Calculated properties

Crystal; Space group; Case; Functional; Remark; Result; lab value
TiHfSiGe; Pm; (001) in-plane biaxial strain of -1%; MACE-MPA-0 (machine-learned potential); -; V/N 16 A^3/atom; -
Cu2InAlO4; Imm2; +1% biaxial strain in the (100) plane, other dimensions held; GGA-PBE; doubtful; hole conductivity effective mass (directional harmonic mean) 3.360 m0; -
Mo₄S₃Se₄Te; Pm; -; DFT-LDA; doubtful: it includes the strain energy of another functional's geometry; formation enthalpy -0.8 eV atom⁻¹; -
CuCo₅; P6̄2m; +1.2% strain applied along the [11̄00] axis; WC; -; net magnetic moment μ 1.3 μ_B/atom; -
CuPt-ordered InGaAs2; R3m; -; GGA-PBE; -; "v_t (polycrystal) 2.419 km/s; Debye temperature (elastic) 267.9 K"; -
Ga₂YLaO₆; P4/mmm; -; GGA-PBEsol; -; V/N 11 A^3/atom; -
MnInO₃; P6₃/mmc; alternating spin-up and spin-down (0001) planes; r²SCAN; -; "DOS within ~0.2 eV of E_F 0.108 states/eV per atom; maximum site-projected spin moment 3.262 μB"; MnInO3 (P63cm): ordered moment 3.25 μB (for Mn, at 1.5 K, by neutron diffraction, on a powder)
AlGa₂In₃N₆; Cm; -; GFN1-xTB (tight binding); -; min. optical phonon freq. at Γ (imag. as negative) 66.92 cm-1; -
chalcopyrite AlLiTe₂; -; same cell size and shape as LiGaTe₂; GGA-PBE; -; theoretical E_gap 2.4 eV; -
ordered Sn₀.₂₅Si₀.₇₅S₂; C2; sheared by +3.6% between the [010] and [001] axes; r²SCAN; doubtful; hole conductivity effective mass (directional harmonic mean) 1.009 m0; -
La2TiGaO6; P4/mmm; -; MACE-MPA-0 (machine-learned potential); without LO-TO splitting; ω_max(Γ) 627 cm-1; -
Sn₂Ag₂Li₂Sb₃As; Fmm2; (100) in-plane biaxial strain of -1.6%; GGA-PBE; -; V/N 27 A^3/atom; -
CdHgSSe; P3m1; -; PBE+D3(BJ); -; incompressibility 53 GPa; -
MnSn2; I4/mcm; -; GGA-PBE; -; "DOS within ~0.2 eV of E_F 0.553 states/eV per atom; spin polarisation of the electronic states near the Fermi level -34.11 %; maximum site-projected spin moment 2.132 μB"; ordered moment 2.33 μB (for Mn)
ordered Sc₀.₅Al₀.₅N; C2/m; -1% strain applied along the [001] axis; GGA-PBEsol; -; V/N 10 A^3/atom; -
NbBiPb₂O₆; Pmm2; -; r²SCAN+rVV10; -; theoretical smallest direct gap 1.790 eV; -
SbPbO₂; P6₃/mmc; -; MACE-MPA-0 (machine-learned potential); -; formation enthalpy -0.9 eV atom⁻¹; -
CrSBr; -; two-dimensional crystal, uniaxial strain of +1.2% in the sheet plane, transverse to the shortest primitive vector; r²SCAN; -; in-plane transverse strain -0.150 %; -
ScBiO₃; R3c; under 3 GPa pressure; GGA-PBE; -; V/N 14 A^3/atom; ScBiO3 (C2) at ambient pressure: volume 13.73 Å³/atom (diffraction)
AuAgS; Fddd; (001) in-plane biaxial strain of -1.2%; GGA-PBEsol; -; "unit cell dimension a 9.440 Å; length of lattice vector b 9.865 Å; unit-cell edge length c 10.36 Å; ρ 9.274 g cm⁻³; average nearest-neighbor distance 2.417 Å; minimum first-shell coordination distance d_min of S 2.309 Å"; unstrained AuAgS (petrovskaite): density 9.44 g/cm³ (X-ray density)
Ga₅InTe₆; -; two-dimensional crystal; r²SCAN; -; hole conductivity effective mass (directional harmonic mean) 0.379 m0; -
L12 Pd3Pt; Pm-3m; -; GGA-PBEsol; -; "DOS within ~0.2 eV of E_F 1.891 states/eV per atom; mean Fermi speed 2.811 10⁵ m/s"; -
Cr₂F₅; C2/c; alternating spin-up and spin-down (110) planes; HSE03; -; theoretical E_gap 2.4 eV; -
HgLi₄GeO₄; C2/m; -; GGA-PBEsol; -; "minimum first-shell coordination distance d_min of Hg 2.006 Å; first-shell Hg bond distance (max.) 2.006 Å"; -